Simulation summary

We ran r²SCAN+rVV10 on Au4MoTe4 (P-1) and found that its average volume per atom is 24 Å³/atom.
When hexagonal Al9Mn4 (P63/mmc) is calculated with r2SCAN, the average volume per atom is 15 Å³/atom.
We ran r²SCAN+rVV10 on Sn2NbSiS6 (P-1) and found that its average volume per atom is 24 Å³/atom.
We ran r²SCAN+rVV10 on hexagonal Pb2PoS (P63/mmc) and found that its average volume per atom is 31 Å³/atom.
We ran HSE06+D3 on monoclinic TiAlSe3 (P21/m) and found that its average volume per atom is 22 Å³/atom.
When monoclinic IrSbP (P21/c) is calculated with r2SCAN, the average volume per atom is 19 Å³/atom.
When hexagonal Ga3ZnNb5 (P63/mcm) (spin-paired calculation) is calculated with r²SCAN+rVV10, the average volume per atom is 16 Å³/atom.
When trigonal Bi2GaAgNa2 (P3m1) is calculated with r²SCAN+rVV10, the average volume per atom is 25 Å³/atom.
We ran r2SCAN on monoclinic Ba2K2SCl4 (P21/c) and found that its average volume per atom is 31 Å³/atom.
We ran r²SCAN+rVV10 on PdCrSe3 (P-31m) and found that its average volume per atom is 20 Å³/atom.
When tetragonal Li8MnCrP4O8 (P-4) is calculated with HSE06, the average volume per atom is 12 Å³/atom.
We ran HSE06 on tetragonal La2Sr3Sb4 (P41212) and found that its average volume per atom is 35 Å³/atom.
When monoclinic B2S3 (C2) is calculated with r2SCAN, the average volume per atom is 23 Å³/atom. Measurements on B2S3 (P21/c) find a volume of 20.04 Å³/atom (diffraction).
We ran r2SCAN on rhombohedral VNbC2 (R-3m) and found that its average volume per atom is 10 Å³/atom.
We ran r2SCAN on orthorhombic SnScF7 (Imma) and found that its average volume per atom is 17 Å³/atom.
When trigonal Fe4MnBaO8 (P-31m) is calculated with HSE06, the average volume per atom is 13 Å³/atom.
We ran r2SCAN on orthorhombic Pd7H5 (Immm) and found that its average volume per atom is 10 Å³/atom.
When trigonal SnCa2I3 (P3m1) is calculated with r²SCAN+rVV10, the average volume per atom is 38 Å³/atom.
When tetragonal RhV (I41/amd) is calculated with r2SCAN, the average volume per atom is 14 Å³/atom. Measurements on RhV (P4/mmm) find a volume of 13.58 Å³/atom (diffraction).
We ran r2SCAN on rhombohedral Sc4N (R-3m) and found that its average volume per atom is 19 Å³/atom.
When monoclinic Ta2TiO7 (P21/c) is calculated with r²SCAN+rVV10, the average volume per atom is 11 Å³/atom.
We ran r2SCAN on monoclinic CrZrMg2 (P21/m) and found that its average volume per atom is 21 Å³/atom.
We ran r2SCAN on BaYCuO3 (P63/mmc) and found that its average volume per atom is 17 Å³/atom.
We ran r²SCAN+U+rVV10 on monoclinic MoTa2O7 (Cm) and found that its average volume per atom is 14 Å³/atom.